V3WFe2 (P4/mmm) by DFT (r2SCAN) -> interband ε2 (0.5 eV) 55, interband ε2 (0.75 eV) 43, interband ε2 (1 eV) 36, interband ε2 (1.25 eV) 30, interband ε2 (1.5 eV) 29, interband ε2 (2 eV) 26
C15H9ClO2 (P-1, No. 2) by r²SCAN+rVV10 -> field gradient Vzz (Cl) 34.2 ×10²¹ V/m², field gradient's asymmetry (Cl) 0.13, quadrupole coupling size (Cl) 67.6 MHz, highest NQR line (Cl) 33.9 MHz
HfZr3Pt2 (P4mm) by DFT (r2SCAN) -> unscreened plasma energy of free electrons 4.95 eV, least unscreened plasma energy over polarisations 4.48 eV, lowest plasmon 12.77 eV, plasmonic quality −ε1/ε2 at 633 nm 0.14, sunlight absorbed by an opaque piece 38 %, daylight through a 10 nm film 19 %
CeCuAl (P-62m, No. 189) by DFT (r2SCAN) -> density 6.34 g/cm³
MgHfPt2Bi2 (I-42d) by DFT (r2SCAN) -> energy of formation -0.72 eV/atom
C4H3BrN2 (P21/c, No. 14) by r²SCAN+rVV10 -> electron mass (at 15° from the normal to the bc plane) 2.3 m_e, electron mass (at 15° from c) 4.7 m_e, electron mass (along b) 38 m_e
MgTiZn4 (Pmmm) by DFT (r2SCAN) -> resistivity times mean free path along worst axis 27.8 ×10⁻¹⁶ Ω m²
HfIrAl (Cmcm, No. 63) by DFT (r2SCAN) -> quadrupole coupling size (Al) 11.8 MHz, highest NQR line (Al) 3.42 MHz
C15H14N2OS (P-1) by r²SCAN+rVV10 -> energy of formation -0.07 eV/atom
Ca2Mn2Si2C (C2/m) by DFT (r2SCAN) -> electrons per atom (filled shells, Mn 3d) 5.7, band centre from the Fermi level (filled shells, Mn 3d) -3.01 eV, electrons per atom (filled shells, Si 3p) 3.6, band centre from the Fermi level (filled shells, Si 3p) -2.81 eV, electrons per atom (filled shells, C 2p) 3.5, band centre from the Fermi level (filled shells, C 2p) -3.49 eV
K2Ni(H2P2O7)2·2H2O (P-1, No. 2) by r²SCAN+U -> Curie Weiss temperature -0.27 K
BaCeAuSe3 (Cmcm) by r²SCAN+rVV10 -> sizes of spin moments (with spin-orbit coupling, Ce) 1.01 μB
Rb4KNp3O12 (Im-3m, No. 229) by DFT (r2SCAN) -> energy above hull 0.0 meV/atom, cohesive energy 5.25 eV/atom, density 6.32 g/cm³, formation energy with spin-orbit coupling -2.740 eV/atom
Sc2MgPd4Ga (P4/mmm, No. 123) by DFT (r2SCAN) -> quadrupole coupling size (Pd) 36.9 MHz, highest NQR line (Pd) 10.3 MHz, field gradient Vzz (Ga) 0.47 ×10²¹ V/m², field gradient's asymmetry (Ga) 0.00, quadrupole coupling size (Ga) 1.95 MHz, highest NQR line (Ga) 0.973 MHz
Ti3Ru2Pd (P4/mmm, No. 123) by DFT (r2SCAN) -> mean interband ε2 from 800 to 2500 nm 32
HfI2Br2 (P2/c, No. 13) by r²SCAN+rVV10 shifted to the HSE06 gap -> refractive index at long wavelengths 2.15, electronic permittivity 4.61, refractive index at 589 nm 2.26, birefringence at long wavelengths 0.096, birefringence at 589 nm 0.137, Abbe number 13
ordered RaTe0.2S0.8 (C2/m, No. 12) by r²SCAN+rVV10 -> electrons per atom (filled shells, Te 5s) 1.9, band centre from the valence band top (filled shells, Te 5s) -9.09 eV, electrons per atom (filled shells, Te 5p) 5.4, band centre from the valence band top (filled shells, Te 5p) -0.65 eV, electrons per atom (filled shells, S 3p) 5.5, band centre from the valence band top (filled shells, S 3p) -1.09 eV
C30H22N2O2S4 (P-1, No. 2) by r²SCAN+rVV10 shifted to the HSE06 gap -> theoretical onset above band gap 0.02 eV, onset of direct absorption at 10 per μm 2.21 eV, direct absorption at 589 nm 0.48 per μm, efficiency of an ideal solar cell 0.5 μm thick by direct absorption 17.9 %
Ba2PbCeO6 (P21/c) by DFT (r2SCAN) -> theoretical least direct gap with spin-orbit coupling 2.37 eV
Bi2NiHfO6 (P21/c, No. 14) by r²SCAN+U -> hole mass (at 6° from the normal to the bc plane) 1.1 m_e, hole mass (along b) 2.1 m_e, hole mass (at 6° from c) 3.5 m_e
Cs6GaSb3 (P21/m) by r²SCAN+rVV10 -> elastic constant (C44) 9.3 GPa, elastic constant (C55) 11.4 GPa, elastic constant (C66) 7.3 GPa, elastic constant (C15) -2.0 GPa, elastic constant (C25) 0.9 GPa, elastic constant (C35) 0.3 GPa
Ni3PtSi4 (Pmm2, No. 25) by DFT (r2SCAN) -> resistivity times mean free path along worst axis 21.0 ×10⁻¹⁶ Ω m²
Ra3CdSi2O8 (P-3m1, No. 164) by DFT (r2SCAN) -> electron mass (in the ab plane) 0.37 m_e, electron mass (along c) 0.42 m_e
Ti4C2BiAs (P-6m2, No. 187) by DFT (r2SCAN) -> width of hyperbolic range 0.00 eV, mean interband ε2 from 800 to 2500 nm 42
KAlP (C2/m) by DFT (r2SCAN) -> mean Bader charge (K) 0.76 e, mean Bader charge (Al) 1.41 e, mean Bader charge (P) -2.17 e
Cs3Na2VF9 (C2/m) by r²SCAN+U shifted to the HSE06 gap -> refractive index at long wavelengths 1.52, electronic permittivity 2.30, refractive index at 589 nm 1.53, birefringence at long wavelengths 0.010, birefringence at 589 nm 0.011, Abbe number 57
alpha-V4As3 (Cmcm) by DFT (r2SCAN) -> net moment 0.00 μB/atom
Bi4O5Br2 (P21, No. 4) by DFT (r2SCAN) -> electron density of states mass 0.70 m_e, effective density of conduction states at 300 K 1.5e+19 per cm³, distance to the next conduction band 0.17 eV, hole mass 9.6 m_e, hole density of states mass 12 m_e, effective density of valence states at 300 K 1.1e+21 per cm³
Ca(SH)Cl (C2/m, No. 12) by r²SCAN+rVV10 -> volume 23.0 Å³/atom
TiS2 (titanium disulfide) (P63mc, No. 186) by r²SCAN+rVV10 -> gap slope with pressure -42.6 meV/GPa, theoretical gap slope with log volume 1.35 eV, theoretical least direct gap slope with log volume 0.63 eV, hydrostatic bulk modulus 31.6 GPa; vs expt.: TiS2 (P-3m1): bulk modulus 45.9 GPa (by x-ray diffraction under pressure)
Li4CdAl3 (P-4m2, No. 115) by DFT (r2SCAN) -> resistivity times mean free path along worst axis 20.1 ×10⁻¹⁶ Ω m²
AmReH9 (P63/mmc) by DFT (r2SCAN) -> other spins edge below the valence band top 3.26 eV, other spins edge above the conduction band bottom 0.46 eV